| Compound | Symmetry | Case | Theory | Result | lab value |
|---|---|---|---|---|---|
| tetragonal GdPd2P2 | I4/mmm, no. 139 | - | PBE | a 4.121 Å; lattice parameter c 9.941 Å | a = 4.08, c = 9.86 Å (ThCr2Si2-type tetragonal, 300 K, powder XRD) |
| orthorhombic MnZnTe2(001) surface | Pnnm, no. 58 | 6.3 Å film | LDA | mean nearest-neighbour distance 2.574 Å; separation of the film's two opposite outermost atomic planes 4.418 Å; minimum interatomic distance 2.496 Å | - |